DFT results

crystal	symmetry	case	method	remark	result	experimental value
Sr2GaTe4	P21/m	-	optB88-vdW	-	density of states N(E) averaged over approximately E_F ± 0.4 eV 0.093 states/eV per atom	-
TiN	I4/mmm	-	rMS-RPBEl	-	density of states N(E) averaged over approximately E_F ± 0.4 eV 0.405 states/eV per atom	-
La2Cu2O5	Pbam	+1.6% equibiaxial strain in (100), other strain components zero	HSE	-	density of states N(E) averaged over approximately E_F ± 0.4 eV 0.174 states/eV per atom; strain energy 5.307 meV/atom; mean in-plane stress σ_∥ (positive = tensile) 4.145 GPa	-
Mo5Ge3	I4/mcm	applied [100]–[001] shear of +2.25%	r²SCAN	-	density of states N(E) averaged over approximately E_F ± 0.4 eV 0.633 states/eV per atom; strain energy 2.189 meV/atom; shear stress σ_s 2.092 GPa	-
La8Hg2Ag	C2/m	-	r²SCAN	-	density of states N(E) averaged over approximately E_F ± 0.4 eV 1.055 states/eV per atom	-
ordered Ta1.25Nb0.75MnIn	I4mm	-	r²SCAN	-	density of states N(E) averaged over approximately E_F ± 0.4 eV 0.642 states/eV per atom	-
WVO4	I41md	-	WC	-	density of states N(E) averaged over approximately E_F ± 0.4 eV 0.405 states/eV per atom	-
Cs3WO8	I-42m	-	TM	-	density of states N(E) averaged over approximately E_F ± 0.4 eV 0.389 states/eV per atom	-
Ag2BiPO6	C2/m	-	GGA-PBEsol	-	density of states N(E) averaged over approximately E_F ± 0.4 eV 0.474 states/eV per atom	-
Nb3Ru5Ni4	Pmmm	-	HSE	-	density of states N(E) averaged over approximately E_F ± 0.4 eV 0.508 states/eV per atom	-
pyrochlore Lu2V2O7	-	-	r²SCAN	-	density of states N(E) averaged over approximately E_F ± 0.4 eV 0.226 states/eV per atom; spin polarization near E_F 99.98 %; maximum atom-resolved spin moment 1.012 μB	ordered moment = 0.95 μB (powder, for V, 5 K, SQUID saturation moment per V)
Mg4Ta2O9	P3	-	r²SCAN	-	density of states N(E) averaged over approximately E_F ± 0.4 eV 0.377 states/eV per atom	-
Ba3Sr3Pb2SbGe3	C2	-2% (010) biaxial strain	r²SCAN	-	density of states N(E) averaged over approximately E_F ± 0.4 eV 0.483 states/eV per atom; strain energy 6.769 meV/atom; mean in-plane stress σ_∥ (positive = tensile) -1.616 GPa	-
VW3O8	Immm	-	mBEEF	-	density of states N(E) averaged over approximately E_F ± 0.4 eV 0.401 states/eV per atom; maximum atom-resolved spin moment 0.000 μB	-
Ni2AuCuIn8	P422	-	rVV10	-	density of states N(E) averaged over approximately E_F ± 0.4 eV 0.433 states/eV per atom	-
ordered Cu2GeSe0.5S0.5Te2	Cm	-	GGA-PBEsol	-	density of states N(E) averaged over approximately E_F ± 0.4 eV 0.297 states/eV per atom	-
Si9C7	P3m1	at a pressure of 8 GPa	rSCAN	-	density of states N(E) averaged over approximately E_F ± 0.4 eV 0.155 states/eV per atom	-
Ta3NbW2C3	P3m1	P3m1 ordered phase, 25% dissimilar pairs	r2SCAN+SOC	-	density of states N(E) averaged over approximately E_F ± 0.4 eV 0.326 states/eV per atom; energy measured from that of the P3m1 ordering with an unlike-pair fraction of 0% -17.59 meV/atom	-
BaLuP2O8	P-3m1	-	GGA-PBEsol	-	density of states N(E) averaged over approximately E_F ± 0.4 eV 0.764 states/eV per atom	-
Os3O6Br5Cl	Fmm2	uniaxial [100] strain of +2%	rev-vdW-DF2	-	density of states N(E) averaged over approximately E_F ± 0.4 eV 0.691 states/eV per atom; strain energy 2.921 meV/atom; uniaxial stress σ (positive in tension) 2.355 GPa	-
CoRu5Sn6	C2/m	-1.2% (001) biaxial strain	PBEsol+SOC	-	density of states N(E) averaged over approximately E_F ± 0.4 eV 1.047 states/eV per atom; maximum atom-resolved spin moment 1.122 μB; magnitude of the largest atomic orbital magnetic moment 0.105 μB	-
Co3PdTe8	C2/m	uniaxial [010] strain of -1.6%	WC	-	density of states N(E) averaged over approximately E_F ± 0.4 eV 0.583 states/eV per atom	-
ordered Sr3Al0.5Ga0.5O	P4/mmm	P4/mmm ordered phase, 67% dissimilar pairs	HSE	-	density of states N(E) averaged over approximately E_F ± 0.4 eV 0.592 states/eV per atom	-
HfTi3CN2	P1	uniaxial ε_[100] = -2.4%, ε_⊥ = 0	GGA-PBEsol	-	density of states N(E) averaged over approximately E_F ± 0.4 eV 0.334 states/eV per atom; strain energy 8.560 meV/atom; uniaxial stress σ (positive in tension) -10.31 GPa	-
FeCo4Ni8	C2/m	at 6 GPa	r²SCAN	-	density of states N(E) averaged over approximately E_F ± 0.4 eV 0.866 states/eV per atom; spin polarization near E_F -67.82 %; maximum atom-resolved spin moment 2.986 μB	-
Al8N2P4SbAs	Amm2	uniaxial ε_[001] = -2.25%, ε_⊥ = 0	HSE	-	density of states N(E) averaged over approximately E_F ± 0.4 eV 0.027 states/eV per atom	-
Ir2NiRhAl2	P4mm	at a pressure of 5 GPa	revTPSS	-	density of states N(E) averaged over approximately E_F ± 0.4 eV 0.885 states/eV per atom	-
ordered Mo0.5W0.5NbSe4	Pmm2	-	PBEsol+SOC	-	density of states N(E) averaged over approximately E_F ± 0.4 eV 0.529 states/eV per atom	-
Sn2Ge11Si	R3m	-	r²SCAN	doubtful	density of states N(E) averaged over approximately E_F ± 0.4 eV 0.119 states/eV per atom	-
CaLa3Pt2Si2	P1	-	GGA-PBEsol	-	density of states N(E) averaged over approximately E_F ± 0.4 eV 0.775 states/eV per atom; energy relative to the Pm ordering 2.473 meV/atom	-
SrFeCr2O8	P-3m1	-	r²SCAN	-	density of states N(E) averaged over approximately E_F ± 0.4 eV 0.242 states/eV per atom; spin polarization near E_F -99.51 %; maximum atom-resolved spin moment 3.783 μB	-
Fe5GaIn2	P4/mmm	at 20 GPa	GGA-PBEsol	doubtful: it relaxed to a cell whose proportions differ from the given one's by over 8%	density of states N(E) averaged over approximately E_F ± 0.4 eV 1.069 states/eV per atom; spin polarization near E_F -36.63 %; maximum atom-resolved spin moment 2.546 μB	-